DFT-LDA predicts that a two-dimensional (2D) nanosheet of tin monoxide has an electron effective mass m* of 0.91 m0. PET-OMAD-S (machine-learned potential) predicts that thortveitite-type In2Ge2O7 (C2/m) (-1.5% uniaxial strain along [001]) has a cell volume per atom of 13.0 Å^3/atom. Experiment gives unstrained In2Ge2O7 (C2/m) a volume of 12.73 Å³/atom (300 K, diffraction). DFT-LDA gives ordered Si₀.₅Ge₂.₅N₄ (#6) ((010)-plane biaxial strain: -0.75%) a directional harmonic mean hole mass ⟨1/mh*⟩⁻¹ of 1.249 m0. MACE-MPA-0 (machine-learned potential) gives B6N5P (R32) (remark: doubtful: it includes the strain energy of another functional's geometry) a formation energy of -0.80 eV atom⁻¹. r²SCAN gives Heusler NbRu₂Al a compression modulus of 249 GPa. PET-MAD-S 1.6+D3(BJ) (machine-learned potential) predicts that Ba₂Hf₂N₃F₃ (#115) has a single-crystal elastic constant C44 of 60.81 GPa. PET-MAD-S 1.6+D3(BJ) (machine-learned potential) predicts that ZrGe₂SiO₈ (#65) ((001)-plane biaxial strain: +1.6%) has a cell volume per atom of 9.9 Å^3/atom. rev-vdW-DF2 predicts that CoNiGeSi (#31) (uniaxial [100] strain of -1.5%) has a density of states within about 0.2 eV of the Fermi energy of 0.383 states/eV per atom. GGA-PBEsol predicts that barium zirconium titanium oxide (Ba₃ZrTi₂O₉) (#99) (uniaxial [001] strain of -1%) (remark: doubtful: the cell's symmetry or starting geometry may have kept it from a lower structure) has a uniaxial normal stress (compression negative) of -1.163 GPa. r²SCAN predicts that Ti5NbN6 (P-3m1) has a density of states within about 0.4 eV of the Fermi energy of 0.415 states/eV per atom. MACE-MPA-0 (machine-learned potential) gives hafnium zirconium titanium nitride (Hf₂ZrTi₂N₅) (#44) a formation energy of -1.76 eV atom⁻¹. GGA-PBE predicts that sodium chromium fluoride (NaCrF₃) (#63) has a density of states within about 0.2 eV of the Fermi energy of 0.522 states/eV per atom, a spin polarization ratio near the Fermi energy of 100 % and a largest single-site spin moment (m_max) of 3.689 μB. GGA-PBEsol predicts that intermetallic NiCu₈Al₃ (#119) has a density of states within about 0.4 eV of the Fermi energy of 0.347 states/eV per atom. PW91 gives a two-dimensional (2D) nanosheet of H₂MnO₂ an ionization potential (IP) of 2.09 eV. PET-MAD-S 1.6 (machine-learned potential) gives zirconium silicon sulfide (#129) (uniaxial [100] strain of -0.8%) an elastic strain energy of 0.599 meV per atom and a uniaxial normal stress (compression negative) of -1.452 GPa. rigid-ion Morse (force field) gives MgO (Pm-3n) a cell volume per atom of 15.0 Å^3/atom. In the lab, MgO (Fm-3m) shows a volume of 9.35 Å³/atom (300 K, diffraction).